Computed values

| formula | space group | system | theory | remark | energy of formation [eV per atom] | experiment |
|---|---|---|---|---|---|---|
| Zn3Al2Si3N8 | Pm | - | DFT (PBEsol) | - | -1.0 | - |
| CGe₂Si₆Sn₃ | Cm, no. 8 | - | DFT (r2SCAN) | doubtful: it includes the strain energy of another functional's geometry | 0.4 | - |
| NbSSe | R3m, no. 160 | two-dimensional crystal, 1L | PBE+D2 | doubtful: it includes the strain energy of another functional's geometry | -0.9 | - |
| α-diniobium carbide | Pnma, no. 62 | - | DFT (PBEsol) | - | -0.6 | Nb2C (Mo2C type, hexagonal, P63/mmc): formation enthalpy = -190 kJ/mol (298 K) |
| AlRu₃Zr₂ | P3̄m1, no. 164 | - | AM05 | doubtful: it includes the strain energy of another functional's geometry | -0.7 | - |
| ordered ZnSe₀.₅S₀.₅ | P2, no. 3 | - | DFT (PBEsol) | - | -0.6 | - |
| Al₂CoNi | P4/mmm, no. 123 | - | DFT (PBEsol) | - | -0.6 | - |
| F₄GaNa | Cmcm, no. 63 | - | DFT (PBEsol) | - | -2.7 | - |
| Ge2S3Se | R-3m | - | DFT (PBEsol) | - | -0.2 | - |
| cuprite cuprous oxide | - | - | DFT-LDA | - | -0.5 | formation enthalpy = -168.6 kJ/mol (cubic) |
| lautite (AsCuS) | Pnma, no. 62 | - | DFT-LDA | doubtful: it includes the strain energy of another functional's geometry | -0.2 | formation enthalpy = -64.3 kJ/mol (at 298 K, by electromotive force measurements) |
| Sn3Ge3Se2STe3 | Cm | - | DFT (r2SCAN) | - | -0.2 | - |
| K₄P₂Zn | R3̄m, no. 166 | - | PBE+D3 | doubtful: it includes the strain energy of another functional's geometry | -0.4 | - |
| 1T-tantalum disulfide | P3̄m1, no. 164 | - | PBE+D3(BJ) | - | -1.2 | TaS2 (hexagonal): formation enthalpy = -354 kJ/mol (298 K) |
| ordered K₂Se₀.₅Te₀.₅ | R3̄m, no. 166 | - | DFT (PBE) | doubtful: it includes the strain energy of another functional's geometry | -1.1 | - |
| ordered Sn₁.₅Ge₁.₅C | R3m, no. 160 | - | DFT (PBE) | doubtful: it includes the strain energy of another functional's geometry | 0.6 | - |
| ordered Mo₀.₅W₀.₅CrSi₄ | P1̄, no. 2 | - | MACE-MPA-0 (machine-learned potential) | - | -0.3 | - |
| MnFeSe2 | P-4m2 | - | rev-vdW-DF2 | - | -0.3 | - |
| ordered Zn₀.₂₅Cd₀.₇₅Te | P4̄3m, no. 215 | - | r2SCAN+D3(BJ) | - | -0.5 | - |
| BaSrZrTiO6 | F-43m | - | DFT-LDA | - | -3.6 | - |
| Ge₂Pb₃Si | P3m1, no. 156 | - | DFT (PBE) | - | 0.3 | - |
| Zr3CN | R3c | - | DFT (PBEsol) | doubtful: it includes the strain energy of another functional's geometry | -1.1 | - |
| Sn3Ge3Si4 | R3m | - | DFT (PBEsol) | - | 0.1 | - |
| Pt4SeS7 | P3m1 | sheet, 1 layer | PET-OMat-S+D3(BJ) (machine-learned potential) | - | -0.3 | - |